* MgGa₂ (#166): SevenNet-0 (machine-learned potential) volume 21.9 Å³ per atom [measured: MgGa2 (P63/mmc): volume 19.01 Å³/atom (diffraction)]
* KAgF₂ (#194), (11-20) plane strained biaxially by -3%: r²SCAN volume 16.1 Å³ per atom
* In₂Ga₅P₄As₃ (#8): PET-OMAD-S (machine-learned potential) volume 22.6 Å³ per atom
* Ti₂Ge (#139): r2SCAN+SOC volume 16.2 Å³ per atom
* BeZn₃TeS₃ (#160): r²SCAN volume 20.2 Å³ per atom
* Ta₄Nb₄MnFe (#65), ε_[010] = +1.6%, uniaxial: r2SCAN+SOC volume 16.5 Å³ per atom
* BeMg3TeS3 (Cm): PBEsol volume 22.5 Å³ per atom
* MoTiSi₃C₅ (#156): r²SCAN volume 11.4 Å³ per atom
* YScO₃ (#74), P = 15 GPa: SevenNet-0+D3(BJ) (machine-learned potential) volume 11.6 Å³ per atom
* CaZrN₂ (#166): SevenNet-0 (machine-learned potential) volume 13.5 Å³ per atom
* KNS₃ (#160): PET-MAD-S 1.6 (machine-learned potential) volume 24.7 Å³ per atom
* LiHgBiF₆ (#143), ε_[0001] = -0.5%, uniaxial: PBEsol volume 12.2 Å³ per atom
* VRh₂Ni (#123): r2SCAN+rVV10 volume 12.5 Å³ per atom
* ZnTa₂O₆ (#5): PBEsol volume 12.3 Å³ per atom [measured: ZnTa2O6 (Pbcn): volume 11.32 Å³/atom (diffraction)]
* BaLaNO (#160), (10-10) plane strained biaxially by +1%: ωB97X volume 20.6 Å³ per atom
* Zn₃Mg₃Se₅Te (#156): PBEsol volume 25.2 Å³ per atom